Formula, Symmetry, Case, Method, Remark, Result, measured
TiCrC, P3m1, -, MACE-MPA-0 (machine-learned potential), -, ΔEf -0.39 eV/atom, -
Ge5SiN8, F-43m, -2% biaxial strain in the (001) plane, HSE06@PBE, -, calculated VBM–CBM gap 3.03 eV, -
CaCdCo5Zn5, "P3m1, No. 156", -, PBEsol, -, density 7.490 g/cc; mean nearest-neighbor separation 2.516 Å; unit-cell edge length a 4.909 Å; unit-cell parameter c 8.224 Å; first-shell ⟨d⟩ at the Co site 2.468 Å, -
β-GaS, -, +1.5% biaxial strain parallel to (0001), GW (G0W0@PBE), -, calculated smallest direct gap 2.373 eV, unstrained GaS (P63/mmc): smallest direct gap 2.92 eV (modulated reflectance at room temperature)
In5AlN6, "P31m, No. 157", -, PBE0@PBE, -, calculated smallest direct gap 1.969 eV, -
Sc6YN7, "R-3m, No. 166", -, PET-OMAD-S+D3(BJ) (machine-learned potential), -, modulus of rigidity (Hill average) 167.3 GPa; E_VRH 391.9 GPa; single-crystal elastic constant C11 416.8 GPa; single-crystal elastic constant C12 89.32 GPa; single-crystal elastic constant C13 88.20 GPa; single-crystal elastic constant C33 423.6 GPa, -
cristobalite-type GeO2, "P41212, No. 92", -, GW (G0W0@PBE), -, calculated VBM–CBM gap 5.83 eV, "GeO2 (amorphous): optical gap 5.6 eV (absorption edge, fused glass)"
MoN, "F-43m, No. 216", -, LDA, doubtful: it includes the strain energy of another functional's geometry, ΔEf -0.42 eV/atom, MoN (phase not stated): formation enthalpy -17 kcal/mol
W4GaSe8, "F-43m, No. 216", -, PBE, doubtful: it includes the strain energy of another functional's geometry, ΔEf -0.41 eV/atom, -
Si6C5Ge, "Cm, No. 8", +2.4% biaxial strain parallel to (001), PBE, -, unit-cell edge length a 14.57 Å; lattice parameter b 3.248 Å; unit-cell parameter c 6.484 Å; density 3.352 g/cc; mean nearest-neighbor separation 1.959 Å; minimum first-shell distance around Ge 2.249 Å, -
Mn3Al, "Fm-3m, No. 225", -, LDA, not the ground state, magnetic moment per atom 0.43 Bohr magnetons per atom, -
GaIn2BP4, "Pm, No. 6", -, HSE06@PBE, -, calculated VBM–CBM gap 0.82 eV, -
BaC2, "I4/mmm, No. 139", constrained to the SrC2 lattice, GW (G0W0@PBE), -, calculated VBM–CBM gap 2.52 eV, -
ordered Ga0.5Al0.5, "P-3m1, No. 164", +3.6% biaxial strain parallel to (0001), PBE, doubtful, (0001) out-of-plane strain -4.573 %, -
YRu3Al2, "P6/mmm, No. 191", -, revPBE, -, ΔEf -0.38 eV/atom, -
Fe2Pt2Cu3, "I4/mmm, No. 139", -, PBE, -, ΔEf -0.10 eV/atom, -